First-principles data

Ca4N2HBr [R-3m] | DFT-LDA | volume 16.9 Å³/atom
gallium iron oxide [P6$_{3}$/mmc] | SCAN+rVV10 | calculated band gap 1.14 eV; vs expt.: FeGaO3 (orthorhombic Pna21): band gap = 2.2 eV (powder, 300 K, UV-vis diffuse reflectance)